Volume: theory against experiment

NH4MgPO4·6H2O (Pmn21): expt.: 8.26 Å³/atom (diffraction) | calculated: r²SCAN+rVV10 8.01 Å³/atom
Na2Ti3Cl8 (R-3m): expt.: 24.20 Å³/atom (diffraction) | calculated: r2SCAN 23.77 Å³/atom; r²SCANh 24.02 Å³/atom; PBE 23.53 Å³/atom
Zr6FeAl2 (P-62m): expt.: 20.29 Å³/atom (diffraction) | calculated: PBE 20.19 Å³/atom; PBEsol 19.5 Å³/atom; r2SCAN 20.28 Å³/atom
C6H10N2O4 (Ibam): expt.: 8.17 Å³/atom (293 K, diffraction) | calculated: r²SCAN+rVV10 7.72 Å³/atom; CHGNet 0.3.0+D3(BJ) (machine-learned potential) 7.867 Å³/atom; HSE06+D3(BJ) 7.965 Å³/atom
Ag2(NO3)Br (Pnma): expt.: 16.09 Å³/atom (diffraction) | calculated: r2SCAN 15.88 Å³/atom
C7H5Cl2NO (Cc): expt.: 12.56 Å³/atom (213 K, diffraction) | calculated: r²SCAN+rVV10 11.85 Å³/atom
K4UO2(CO3)3 (C2/c): expt.: 15.06 Å³/atom (diffraction); 15.09 Å³/atom (diffraction); 15.11 Å³/atom (diffraction) | calculated: r2SCAN 15.1 Å³/atom; HSE06 15.52 Å³/atom
Cs2GeCl6 (Fm-3m): expt.: 29.56 Å³/atom (diffraction) | calculated: LDA 26.47 Å³/atom; PBE 32.91 Å³/atom; r2SCAN 30.56 Å³/atom